Formula & Space group & System & Method & Remark & Result & experimental value \\
\hline
ScZr$_2$Fe & #62 & (100) slab, 9.4 Å thick film & r2SCAN & - & average nearest-neighbour interatomic distance 2.475 Å; z$_{max}$ − z$_{min}$ of the slab's atomic positions 8.536 Å; shortest nearest-neighbor distance 2.414 Å & - \\
inverse perovskite Ba3PbO & Pm-3m & - & r2SCAN & - & Voigt–Reuss–Hill shear modulus 27.24 GPa; VRH Young's modulus 66.27 GPa; elastic modulus C$_{11}$ 72.79 GPa; elastic modulus C$_{12}$ 22.06 GPa; elastic modulus C$_{44}$ 28.56 GPa; Hill-averaged Poisson ratio 0.217 & - \\
La$_3$NiAl$_5$ & #157 & - & r2SCAN+rVV10 & - & DOS within ~0.4 eV of E$_F$ 0.608 states/eV per atom & - \\
IrPdNi4Ge4Si2 & I4mm & - & vdW-DF-cx & - & average volume per atom 13.9 A^3/atom & - \\
ScAgSe$_2$ & #19 & (001) slab, 19.6 Å thick film & LDA & - & electron affinity χ 5.10 eV & - \\
WMoC & #164 & (10$\bar{1}$0) slab, 5.3 Å thick film & PBEsol & - & DOS within ~0.2 eV of E$_F$ 0.865 states/eV per atom & - \\
Cs$_5$CuSb$_2$ & #166 & (11$\bar{2}$0) slab, 12.7 Å thick film & HSE03 & - & calculated E$_g$ 0.58 eV & - \\
chromium thiophosphate & #12 & - & r2SCAN+rVV10 & - & maximum local spin moment 2.844 μ_B & ordered moment = 2.8 μB (for Cr, 3 K, neutron powder diffraction) \\
Cd$_2$HgTe$_3$ & #31 & (100) slab, 4.6 Å thick film & GAM & - & calculated E$_g$ 1.66 eV & - \\
AgCuF6 & R-3 & (10-10) surface, 6.1 Å film & r2SCAN & doubtful & maximum local spin moment 1.056 μ_B & - \\
Ca$_4$Mg$_3$ & #148 & (11$\bar{2}$0) slab, 14.9 Å thick film & HSEsol & doubtful: it includes the strain energy of another functional's geometry & surface formation energy 0.63 J m⁻² & - \\
Ta$_4$Co$_5$ & - & (100)-cut slab, ~12 Å slab cut parallel to the {110} planes of the cubic parent structure & rev-vdW-DF2 & - & E$_{vac}$ − E$_F$ 4.30 eV & - \\
Sr$_2$CoZnO$_2$Se$_2$ & #8 & V$_{\mathrm{Se}}^{×}$ (next to 3 Co), periodic cell with 32 atoms & r2SCAN0 & - & net spin magnetisation per cell 0.000 μ_B; maximum local spin moment 2.475 μ_B & - \\
TiCu$_3$S$_4$ & #121 & V$_{\mathrm{Ti}}^{×}$, periodic cell with 32 atoms & r2SCAN & - & average outward displacement of the defect's nearest neighbors -0.014 Å; largest displacement magnitude among host-lattice atoms 0.123 Å & - \\
vacancy-ordered double perovskite cesium hafnium bromide & #225 & - & r2SCAN+rVV10+SOC & - & formation enthalpy -2.13 eV per atom & formation enthalpy = -1793 kJ/mol (298 K) \\
Pt4Cu3Al3 & P1 & neutral Pt vacancy (next to 3 Al, 5 Cu and 3 Pt), 30-atom cell, from the pure elements & r2SCAN+SOC & doubtful: it includes the strain energy of another functional's geometry & E$_{form}$ 2.07 eV & - \\
KNa$_2$Cu$_3$P$_2$ & #166 & Ag$_{\mathrm{Cu}}$, substituted fraction x = 1/12 & r2SCAN+rVV10 & - & calculated largest eigenvalue gap in the neighborhood of the Fermi level 0.648 eV; calculated HOMO-LUMO energy gap ΔE$_{HL}$ 0.648 eV & - \\
MgGa & Cmcm & (110) surface, 11.0 Å film & r2SCAN & doubtful & DOS within ~0.2 eV of E$_F$ 0.246 states/eV per atom & - \\
Hf3TiC4 & Pmmm & neutral Hf vacancy (site 2 of 2), 32-atom cell, from the pure elements & r2SCAN & - & E$_{form}$ 9.62 eV & - \\
BaMgPdAl & #160 & Ga$_{\mathrm{Al}}$, substituted fraction x = 1/8 & MS-PBEl & doubtful: it includes the strain energy of another functional's geometry & substitution energy E$_{sub}$ -0.30 eV & - \\
C15 ZrMo2 & Fd-3m & neutral Zr vacancy, 24-atom cell & PBEsol & - & spectral reflectance at 589 nm 65.47 %; refractive index at a wavelength of 589 nm 3.891; extinction coefficient k at 589 nm 4.599; refractive index at a wavelength of 193 nm 0.973; extinction coefficient k at 193 nm 2.755 & - \\
Ag$_2$CdGeS$_4$ & #31 & Pb$_{\mathrm{Ge}}$, substituted fraction x = 1/4 & r2SCAN+rVV10 & - & substitution energy E$_{sub}$ 1.12 eV & - \\
Rb6TeSF2 & Fm-3m & - & r2SCAN & - & average volume per atom 31.9 A^3/atom & - \\
indium(I) selenide & #164 & (10$\bar{1}$1) slab, 8.9 Å thick film & PBEsol & - & E$_{vac}$ − E$_F$ 3.86 eV & - \\